{"compound": "FrPbI₃", "space_group": "Cmcm, #63", "method": "r²SCAN+rVV10", "formation enthalpy [eV atom⁻¹]": -1.2}
{"compound": "GaAlF₄", "space_group": "Cmcm, #63", "method": "r2SCAN meta-GGA", "total magnetic moment per atom [μB per atom]": 0.0}
{"compound": "LuAgSe₂", "space_group": "P4̄2₁m, #113", "method": "r²SCAN with spin-orbit coupling", "valence-band-edge spin splitting calculated with r²SCAN [meV]": 1, "Rashba parameter at the VBM (r2SCAN) [eV Å]": 0.10, "r²SCAN VB-edge uniaxial spin fraction [%]": 50, "overall uniaxial spin fraction at the valence band maximum in r²SCAN [%]": 50, "r2SCAN spin splitting at the conduction band minimum [meV]": 0.000}
{"compound": "Sr₄Fe₄O₁₁", "space_group": "C2/m, #12", "system": "pH: 7", "method": "a Pourbaix diagram (r²SCAN+U, with tabulated energies of ions and oxides)", "Gibbs free energy relative to the stable Pourbaix phases at 1.23 V and pH 7 [eV atom⁻¹]": 0.31, "atomic fraction lost to dissolution or gas evolution at pH 7 and 1.23 V (excluding O and H) [%]": 50, "Pilling–Bedworth ratio for the O-containing solids formed at pH 7 and 1.23 V": 0.4}
{"compound": "two-layer pseudowollastonite (CaSiO₃)", "method": "G0W0 from r²SCAN, before the exciton", "calculated fundamental gap from G0W0 without electron–hole interaction [eV]": 7.94}
{"compound": "SrZnAl₂Si", "space_group": "I4mm, #107", "method": "r2SCAN meta-GGA", "formation enthalpy [eV atom⁻¹]": -0.3}
{"compound": "Mg₅B₆O₁₄", "space_group": "P1̄, #2", "method": "PBE0", "calculated minimum direct band gap [eV]": 7.87, "mass density [g/cm3]": 2.81, "energy relative to competing phases [meV/atom]": 23}
{"compound": "Si₂H₆S", "space_group": "P4₂nm, #102", "method": "r²SCAN+D4", "formation enthalpy [eV atom⁻¹]": -0.1}
{"compound": "CdMnO₂", "space_group": "P4/mmm, #123", "system": "start: r²SCAN", "method": "DFT (r²SCAN)", "energy gap Eg of the r²SCAN calculation used as input to G₀W₀ [eV]": 0.41}
{"compound": "Pt₂IrO₄", "space_group": "P4₂/mmc, #131", "method": "r2SCAN meta-GGA", "maximum local moment m_max [Bohr magnetons]": 0.52, "magnetic polarization J [T]": 0.17, "modulus of the electron spin polarization P(EF) [%]": 23, "energy of the lowest non-ferromagnetic order relative to the ferromagnetic state [meV per magnetic atom]": 13}
{"compound": "ZnMnSe₂", "space_group": "Pmc2₁, #26", "method": "HSE06 hybrid DFT", "calculated minimum direct band gap [eV]": 2.92}
{"compound": "Fe₆Pd₆Pt", "space_group": "R3̄, #148", "method": "DFT (PBE)", "formation enthalpy [eV atom⁻¹]": 0.0}
{"compound": "Mn₆Fe₃Ga", "space_group": "I4₁md, #109", "method": "r2SCAN meta-GGA", "formation enthalpy [eV atom⁻¹]": 0.0}
{"compound": "Lu₂HgF₈", "space_group": "Cm, #8", "method": "an optimally tuned hybrid (PBE-based)", "tuned amount of Fock exchange in the short range [%]": 41.6, "Wannier function spread (tuning orbital) [Å²]": 0.60}
{"compound": "NaSbO₂", "space_group": "C2/c, #15", "method": "DFT (PBE)", "mass density [g/cm3]": 4.51, "energy relative to competing phases [meV/atom]": 2, "atomization energy per atom [eV atom⁻¹]": 3.98}
{"compound": "perovskite KCoF3", "space_group": "Pm-3m", "method": "spin-polarised G0W0 from HSE06", "separation between the conduction band edge and the lowest unoccupied d level in G₀W₀ starting from HSE06 [eV]": 0.44}
{"compound": "Ni₃Cr₂O₈", "space_group": "R3̄m, #166", "method": "r²SCAN+U", "average volume per atom [Å3/atom]": 10}
{"compound": "LuOs₂Ge₂", "space_group": "I4/mmm, #139", "method": "r2SCAN meta-GGA", "mass density [g/cm3]": 13.38, "atomization energy per atom [eV atom⁻¹]": 6.03, "total density of states (TDOS) at EF [per eV per atom]": 0.56}
{"compound": "TlCu₂VO₄", "space_group": "P4̄2₁c, #114", "method": "r2SCAN meta-GGA", "energy relative to competing phases [meV/atom]": 21}
{"compound": "Y₃V₂N₆", "space_group": "I4/mmm, #139", "method": "DFT (PBE)", "average volume per atom [Å3/atom]": 12}
{"compound": "Na₃Ag₂Te₂I", "space_group": "R3̄m, #166", "method": "r²SCAN+rVV10", "average volume per atom [Å3/atom]": 28}
{"compound": "Rb₂LiYF₆", "space_group": "Fm3̄m, #225", "method": "HSE06 hybrid DFT", "calculated minimum direct band gap [eV]": 9.35}
{"compound": "NaBeSb", "space_group": "P-6m2", "method": "r2SCAN meta-GGA", "mass density [g/cm3]": 3.59, "energy relative to competing phases [meV/atom]": 31, "atomization energy per atom [eV atom⁻¹]": 2.75, "measured": "NaBeSb (Ni2In type, P63/mmc): density 3.71 g/cm³ (directly measured density)"}
{"compound": "NaSbF₆", "space_group": "R3̄, #148", "method": "DFT (PBE)", "incompressibility [GPa]": 5}
{"compound": "Eu₂Co₆Be₉Si₂", "space_group": "R3̄m, #166", "method": "DFT (PBE)", "mass density [g/cm3]": 6.07, "energy relative to competing phases [meV/atom]": 304, "atomization energy per atom [eV atom⁻¹]": 4.10, "total density of states (TDOS) at EF [per eV per atom]": 0.90}
{"compound": "VMoN₂", "space_group": "P6₃/mmc, #194", "method": "r2SCAN meta-GGA", "incompressibility [GPa]": 294}
{"compound": "YGeB", "space_group": "I41md", "method": "r2SCAN meta-GGA", "mass density [g/cm3]": 6.05, "energy relative to competing phases [meV/atom]": 250, "atomization energy per atom [eV atom⁻¹]": 5.26, "total density of states (TDOS) at EF [per eV per atom]": 0.15}
{"compound": "RbNa₃Pt₂C₄", "space_group": "Pm, #6", "method": "r²SCAN+rVV10", "incompressibility [GPa]": 49}
{"compound": "Rb₂CaFeF₆", "space_group": "Immm, #71", "method": "r²SCAN+U", "remark": "the magnetic order is undecided", "maximum local moment m_max [Bohr magnetons]": 3.49, "magnetic polarization J [T]": 0.29, "energy of the lowest non-ferromagnetic order relative to the ferromagnetic state [meV per magnetic atom]": 0.0}
{"compound": "CaGeO₃ perovskite", "space_group": "Pnma, #62", "method": "DFT (PBE)", "total magnetic moment per atom [μB per atom]": 0.0}
{"compound": "Cs2Sn4Se9", "space_group": "C2", "method": "HSE06 hybrid DFT", "calculated E_gap [eV]": 2.1}
{"compound": "SrMn4Bi5", "space_group": "P-6m2", "system": "transition: Curie", "method": "PBE force theorem", "Curie–Weiss temperature from the magnetic force theorem [K]": 597, "width of the magnon spectrum from force-theorem calculations [meV]": 113, "Dsw (magnetic force theorem) [meV Å²]": 329}